Compound & Symmetry & Functional & Volume per atom [Å³ per atom] & experiment \\
\hline
CoScSi$_{2}$ & Cmcm, No. 63 & r²SCAN+rVV10 & 14.7 & - \\
H$_{3}$PdPtSr & I4mm, No. 107 & DFT-PBEsol & 11.6 & - \\
ZrTcCoZn & F-43m & DFT-r2SCAN & 14.9 & - \\
F$_{3}$O$_{3}$PSn & P2/c, No. 13 & r²SCAN+rVV10 & 13.8 & - \\
La2Ni2Sn & Cmmm & DFT-r2SCAN & 22.9 & - \\
dilithium tetrafluoroberyllate & Pnma, No. 62 & r²SCAN+rVV10 & 8.9 & Li2BeF4 (R-3): volume = 10.82 Å³/atom (diffraction) \\
LaNaO$_{4}$Si & Pnma, No. 62 & DFT-r2SCAN & 14.6 & - \\
LiMgPt$_{2}$ & P6$_{3}$/mmc, No. 194 & DFT-PBE & 15.3 & - \\
INaTl & P4/nmm, No. 129 & r²SCAN+rVV10 & 32.7 & - \\
CuO$_{2}$Pt & Pmmm, No. 47 & DFT-r2SCAN & 11.9 & - \\
BaBe2SiP & I4mm & DFT-PBEsol & 17.9 & - \\
O$_{32}$V$_{6}$Zn$_{17}$ & P$\bar{1}$, No. 2 & DFT-r2SCAN & 10.8 & - \\